First-principles data

When rhombohedral CdCN2 (R-3m, rhombohedral) (-0.75% strain applied along the [1-100] axis) is calculated with DFT-PBEsol (remark: doubtful), the c-axis κ_lat at 300 K is 8.128 W/m-K.

When gamma-Si3N4 (Fd-3m) (+1.8% shear strain between [001] and [110]) is calculated with DFT-HSE06, the calculated lowest direct band-gap energy E_dir is 4.582 eV. As measured, unstrained Si3N4 (cubic spinel, Fd-3m) has a band gap of 4.8 eV (powder, soft X-ray absorption and emission spectroscopy).

When monoclinic Al8P3As4Sb (Pm, monoclinic) is calculated with SCAN+rVV10, the cell volume per atom is 22.5 Å³/atom.

When rhombohedral MgCdHg3S5 (R3m, rhombohedral) is calculated with DFT-r2SCAN, the hole effective mass (harmonic mean over directions) is 0.214 mₑ.

We ran rev-vdW-DF2 on rhombohedral YCuSe2 (R-3m, rhombohedral) (remark: doubtful: the pseudopotential, basis or grid may have caused an error) and found that its minimum optical phonon frequency ω_min at the Γ point (imaginary modes negative) is 87.49 cm^-1.

When tetragonal Y4Co4SiGe3 (I4mm, tetragonal) is calculated with DFT (LDA) (remark: doubtful: it includes the strain energy of another functional's geometry), the ΔEf is -0.77 eV per atom.

We ran DFT-r2SCAN on monoclinic VTeSe (P2/m, monoclinic) and found that its DOS within ~0.4 eV of EF is 0.566 states/eV per atom, its near-EF spin polarization is 70.04 % and its maximum atom-resolved spin moment is 1.476 μB.

We ran rev-vdW-DF2 on rhombohedral TiSiC2 (R3m, rhombohedral) (biaxially strained by +2% in the (0001) plane) and found that its cell volume per atom is 12.1 Å³/atom.

We ran PBEsol+D3(BJ) on trigonal In2GaPSb2 (P3m1, trigonal) and found that its calculated Eg is 0.00 eV.

We ran PET-OMat-S (machine-learned potential) on tetragonal BeAg2SiS4 (I-4, tetragonal) and found that its bulk modulus B is 68 GPa.

When ScTaO4 (I-4m2) (-2.25% uniaxial strain along [001], other dimensions held) is calculated with DFT (LDA), the strain energy is 4.690 meV per atom and the uniaxial stress σ (positive in tension) is -4.581 GPa.

When ScGa2AlN4 (I-4) is calculated with DFT-PBEsol, the electron effective mass is 0.39 mₑ.

We ran r2SCAN+D4 on orthorhombic MgCdSeS (Pmm2, orthorhombic) (biaxially strained by -2.25% in the (001) plane) and found that its strain energy is 9.756 meV per atom and its mean in-plane normal stress in the tension-positive convention is -3.524 GPa.

We ran optB88-vdW on orthorhombic Sc9Ni2Pd (Immm, orthorhombic) and found that its cell volume per atom is 19.8 Å³/atom.

We ran DFT-r2SCAN on tetragonal RhZn2Ga (P4/mmm, tetragonal) (in the RhCu2Ga lattice) and found that its bulk resistivity × MFP, basal plane is 8.009 10⁻¹⁶ Ω m² and its ρ0 × λ (∥ c) is 7.802 10⁻¹⁶ Ω m².

We ran r2SCAN+D4 on monoclinic InGa2BSb4 (Pm, monoclinic) (biaxially strained by +3% in the (001) plane) (remark: doubtful: the average over energy may be far from the value at the Fermi level itself, and can even change the other way) and found that its DOS within ~0.2 eV of EF is 0.057 states/eV per atom.